Computed values

With r²SCAN+rVV10, we obtain for RbMo2SbO8 [Cc] a magnetization M of 0.00 μ_B/atom.
Calculations on Pr2Os3Rh3B4 [P6/mmm, hexagonal] with r²SCAN+rVV10 (remark: 4f moments left out) yield a magnetization M of 0.00 μ_B/atom.
Calculations on YBF [R-3m, rhombohedral] with r²SCAN+rVV10 yield a middle principal plasma frequency normalised by the highest of 1.
Calculations on Li2BePCl [P4/nmm, tetragonal] (temperature: 300) with Boltzmann equation in PET-MAD, on a structure that the potential relaxed and DFT didn't yield a fractional contribution of the wave-like channel to κ_ph at T = 300 K from the BTE using a machine-learning potential (MLP) of 15 %, a Γ_4ph/Γ_total of heat-carrying modes (300 K, BTE, ML potential) of 19 % and a mean free path above which phonons carry half of the heat at 300 K (Boltzmann transport, machine-learned potential) of 6.3 nm.
With DFT (r2SCAN), we obtain for RbKWO4 [C2/m, monoclinic] (remark: without LO-TO splitting) a top zone-centre optical mode of 939 cm⁻¹.
With DFT (r2SCAN), we obtain for RbTaMoO6 [P41, tetragonal] a formation energy per atom of -2.58 eV/atom.
Calculations on Sr2InN [Cmcm, orthorhombic] with DFT (r2SCAN) yield a fraction of incident solar radiation absorbed by a flat surface of 54 %, a quasi-static Q_LSPR (−ε_1/ε_2) at 633 nm of 0.00, a 633 nm reflectivity of 44 % and a visible light transmission (VLT) at 10 nm film thickness of 42 %.
Calculations on Rh2O3 [Pbca, orthorhombic] with DFT (r2SCAN) yield a magnetization M of 0.00 μ_B/atom.
With r²SCAN with spin-orbit coupling, we obtain for TeI [R-3m] a signed inversion gap at the r2SCAN level (positive if normal, negative if inverted) of -0.46 eV.
With r²SCAN+rVV10, we obtain for K2PtTe2 [Immm, orthorhombic] a mass per unit volume of 5.52 g/cc, an energy relative to the most stable decomposition products of -48 meV atom⁻¹ and a cohesive energy of 3.53 eV/atom.
With DFT (r2SCAN), we obtain for MoTeO6 [P1, triclinic] (nonmagnetic calculation) a formation energy per atom of -1.48 eV/atom.
With r²SCAN+rVV10, we obtain for K5Ti3O6F5 [P21, monoclinic] a mass per unit volume of 3.30 g/cc, an energy relative to the most stable decomposition products of 34 meV atom⁻¹ and a cohesive energy of 5.30 eV/atom.
Calculations on Ta4CoSi [P4/mcc] with r²SCAN+rVV10, for the best-conducting or the mean polarisation yield a lowest plasmon energy (best-conducting or mean polarization) of 21.41 eV.
Calculations on Cu3Ge [Cmmm, orthorhombic] with DFT (r2SCAN) yield a formation energy per atom of 0.11 eV/atom.
Calculations on LiPbSCl [P4/mmm, tetragonal] with hybrid DFT (HSE06) yield a calculated energy band gap of 1.17 eV.
Calculations on Zr3N4 [R-3m, rhombohedral] with r²SCAN+rVV10 yield a volume per atom of 12.2 Å³ per atom. As measured, Zr3N4 (I-43d) has a volume of 10.94 Å³/atom (diffraction).
Calculations on K3GeF7 [P4/mbm] with DFT (r2SCAN) yield a magnetization M of 0.00 μ_B/atom.
Calculations on Sc3CuAl3Ge2 [P-62m] with isotropic Eliashberg theory in PBEsol yield a T_c (isotropic Migdal–Eliashberg) of 0.1 K.
With r²SCAN+rVV10, we obtain for La3Sb [Pm-3m, cubic] a magnetization M of 0.00 μ_B/atom.
With DFT (r2SCAN), we obtain for GaTaF6 [Fm-3m, cubic] a volume per atom of 23.2 Å³ per atom.
Calculations on LiEr3SiS7 [P63, hexagonal] with r²SCAN+rVV10 (remark: 4f moments left out) yield a magnetization M of 0.00 μ_B/atom.
Calculations on Ga2GeSe2 [P3m1] with r²SCAN+rVV10 yield an electron effective mass in the lightest direction of 0.12 mₑ, a largest principal value of the conduction-band effective mass tensor of 0.13 mₑ, an electron density-of-states effective mass of 0.12 mₑ, a splitting between the lowest and next conduction bands at the conduction band minimum of 0.77 eV, a minimum energy separation to the next conduction band for states near the CBM of 0.63 eV and an effective hole mass m_h* along the direction of smallest mass of 0.28 mₑ.
Calculations on ZrIn2 [Cmmm, orthorhombic] with DFT-PBEsol yield a smallest principal value of the phonon-limited resistivity tensor at 300 K of 17.56 uOhm cm, a ρ_max/ρ_min over crystal directions of 1.88, a ρ_ph(77 K) from Ziman's resistivity formula of 3.71 uOhm cm, a phonon-limited temperature coefficient of resistivity α (300 K) of 0.35 % per K, a Drude scattering time τ at 300 K of 16.7 fs and a DFT-PBEsol intraband plasma frequency of 3.71 eV.
With r²SCAN+rVV10, we obtain for MoP2H [R-3m, rhombohedral] a magnetization M of 0.00 μ_B/atom.
Calculations on RbY(TeO3)2 [Pnma] with DFT (r2SCAN) yield a mass per unit volume of 4.80 g/cc, an energy relative to the most stable decomposition products of -34 meV atom⁻¹ and a cohesive energy of 4.68 eV/atom.
Calculations on Rb2LiCrF6 [Fm-3m] with PBEsol, harmonic yield a softest optical mode frequency at q = 0 in GGA-PBEsol (negative if unstable) of 104 cm⁻¹, a PBEsol maximum zone-center phonon frequency without the nonanalytic term of 508 cm⁻¹, a PBEsol-calculated frequency of the lowest-lying cell-doubling phonon (negative for an unstable mode) of 59 cm⁻¹, a most negative imaginary-mode wavenumber calculated with the PBEsol functional (0 if none) of 0 cm⁻¹, a highest phonon frequency calculated with PBEsol of 554 cm⁻¹ and a PBEsol mean phonon frequency ⟨ω⟩ of 236 cm⁻¹.
With hybrid DFT (HSE06), we obtain for CsBiO2 [C2/c, monoclinic] a calculated direct gap E_g^dir of 3.40 eV.
With hybrid DFT (HSE06), we obtain for MgHfN2 [R-3m] a calculated direct gap E_g^dir of 3.48 eV, a mass per unit volume of 8.55 g/cc and an energy relative to the most stable decomposition products of 14 meV atom⁻¹.
Calculations on YCd3 [Fm-3m] with DFT-PBEsol yield a mass per unit volume of 8.09 g/cc and an electronic DOS g(E_F) of 0.33 per eV per atom.
Calculations on Lu2CuAuSe4 [P3m1] with DFT (r2SCAN) yield an average electron effective mass of 0.21 mₑ.
With r²SCAN, of the electrons alone, at long wavelengths, we obtain for NdOBr [P4/nmm, tetragonal] a birefringence of 0.090 and a RI of 2.072.
Calculations on LaB6 [Pm-3m] (wavelength: 1550, thickness: 10) with r²SCAN, from the optical spectrum yield a Drude plasma frequency of 5.54 eV. As measured, it has a plasma energy of 4.3 eV (single crystal, unscreened, interband contribution separated, reflectivity).